Simulation summary

crystal; space group; system; theory; remark; result; observed
RuIr7; Fm-3m; neutral Ir vacancy (next to 12 Ir), 32-atom cell, Ir-rich; OFR2; doubtful: it includes the strain energy of another functional's geometry; formation energy 1.85 eV; -
BaCoO2; P3121; -; PBEsol; -; magnetization M 0.75 μB per atom; -
monoclinic MoW4Si10; No. 12; -; r²SCAN+rVV10; -; mean density of states in a window of roughly ±0.4 eV centred on EF 0.096 states/eV per atom; -
WNi3Pt3Cu5; Cm; -; PBEsol; -; volume per atom 12.5 A^3/atom; -
trigonal Zn5HgSe2Te4; No. 143; -; HSE06; -; "calculated largest eigenvalue gap in the neighborhood of the Fermi level 1.404 eV; calculated HOMO-LUMO energy gap ΔEHL 1.404 eV"; -
rhombohedral SrBa3O3; No. 160; -; r2SCAN; -; effective mass of electrons 0.36 mₑ; -
hexagonal IrZr6Te2; No. 189; -; SOGGA; -; calculated Eg 0.00 eV; -
Fe3Pd13; Amm2; Cu substituting for Pd (site 3 of 7), 1 in 26; PET-OMat-S (machine-learned potential); -; substitutional energy 0.03 eV; -
tetragonal K2Rb2OBr2; No. 139; neutral potassium self-interstitial (K(i)), 35-site supercell; PBEsol; doubtful; "net spin magnetization integrated over the cell 0.500 Bohr magnetons; highest spin moment of any atom 0.021 Bohr magnetons"; -
Mg4Nb2O9; P-3c1; -; SCAN; doubtful: it includes the strain energy of another functional's geometry; E_f -3.10 eV per atom; formation enthalpy -4424 kJ/mol (powder, DSC heat of reaction of MgO with Nb2O5)
tetragonal BiZnBaSb; No. 139; -; PBEsol; -; bulk modulus 40 GPa; -
TaNbWMo; P4mm; -; r²SCAN+SOC; -; "mean density of states in a window of roughly ±0.2 eV centred on EF 0.640 states/eV per atom; average Fermi velocity 6.825 10⁵ m/s"; -
monoclinic Y6AsSb5; No. 12; neutral antisite yttrium on the antimony sublattice (Y(Sb)) (site 2 of 3), 36-atom supercell, referenced to the pure elements; HSE06; doubtful: it includes the strain energy of another functional's geometry; formation energy 4.94 eV; -
C14 V2Zr; -; molybdenum incorporated on the vanadium sublattice (Mo(V)) (site 2 of 2), on 1 of 24 sublattice sites; LDA; doubtful: it includes the strain energy of another functional's geometry; substitutional energy -0.46 eV; -
orthorhombic Al2GaCuRh2Hf3; No. 38; (0 1 0)-oriented surface, d_slab = 6.2 Å; HSE06; doubtful: it includes the strain energy of another functional's geometry; E_surf 2.32 J/m²; -
monoclinic Sn3PbS4; No. 6; chlorine incorporated on the sulfur sublattice (Cl(S)) (site 3 of 4), on 1 of 16 sublattice sites; r²SCAN+SOC; doubtful: it includes the strain energy of another functional's geometry; substitutional energy -0.01 eV; -